Computed values

Within BLYP, triclinic copper(II) tungstate is found to have a spin contribution to the Cu magnetic moment of 0.56 μB. When it is measured, the ordered moment is 0.67 μB (triclinic cuproscheelite, for Cu).
Within r2SCAN+U, CuHg(SeO3)2 (space group No. 14) is found to have a spin contribution to the Cu magnetic moment of 0.71 μB.